Calculations on SrPtP in P-6m2 with AM05 yield a formation enthalpy of -1.08 eV/atom. Calculations on WN in Pm-3m (+2% biaxial strain in the (001) plane) with LAK yield a theoretical bandgap energy of 0.00 eV. With HSE06 hybrid DFT, we obtain for cubic BeZn$_{3}$Se$_{4}$ in P-43m a volume of 21.5 A^3/atom. Calculations on Ba2ZrSnO6 in P4/mmm with rigid-ion Morse (force field) yield a bulk elastic modulus of 167 GPa. With MACE-MPA-0 (machine-learned potential), we obtain for rhombohedral LiInO$_{2}$ in R-3m (remark: without LO-TO splitting) a top zone-centre optical mode of 474 cm-1. With HSE06 hybrid DFT, we obtain for rhombohedral Hf$_{2}$TaCN in R3m a theoretical bandgap energy of 0.00 eV. Experimentally, TiAg (P4/mmm) has a volume of 17.17 Å³/atom (diffraction). Calculations on orthorhombic TiAg in Pmma with r²SCAN+rVV10 yield a volume of 16.9 A^3/atom. In experiments on unstrained MgZn3Te4 (alloy, F-43m), the band gap is 2.4 eV (UV-vis-NIR transmittance). With evGW0@r²SCAN, we obtain for MgZn3Te4 in P-43m (-3% biaxial strain in the (110) plane) a theoretical lowest direct bandgap of 2.590 eV. With PBEsol+D3(BJ), we obtain for BaSrCa2Li in P4/mmm a theoretical bandgap energy of 0.00 eV. With r²SCAN-L, we obtain for orthorhombic VFeIrPt in Pmmm (remark: doubtful) a theoretical bandgap energy of 0.00 eV. Calculations on rhombohedral RaSrBr$_{4}$ in R-3m ((0001) biaxial strain, ε = +3%) with GGA-PBEsol yield a static dielectric constant of 10.0. With HISS, we obtain for rhombohedral CdGa$_{4}$Bi$_{4}$Te in R3m a volume of 32.0 A^3/atom.